## Zn2SnGeN4 in Pmn21, #31
HSE results
calculated largest energy gap near the Fermi level: 1.985 eV
calculated gap between the highest occupied and lowest unoccupied levels: 1.985 eV

## Sn3O4 in P21/c, #14, Ru atom occupying a Sn lattice site (Ru_{Sn}) (3-fold site), 1 of 12 replaced
r2SCAN+rVV10 results
calculated largest energy gap near the Fermi level: 0.952 eV
calculated gap between the highest occupied and lowest unoccupied levels: 0.952 eV
expt.: Sn3O4 (P21/c): band gap = 2.61 eV (nanostructure, diffuse reflectance)

## In2Ga4Te3S3, Sb substituting for Te (next to 1 Ga and 2 In) in a sheet, 16.7% Sb
HSE results
calculated largest energy gap near the Fermi level: 1.271 eV
calculated gap between the highest occupied and lowest unoccupied levels: 0.000 eV

## cristobalite-like GeSe2 in I-42d, #122
HSE results
calculated largest energy gap near the Fermi level: 2.314 eV
calculated gap between the highest occupied and lowest unoccupied levels: 2.314 eV
expt.: GeSe2 (amorphous): optical gap = 2.2 eV (optical absorption)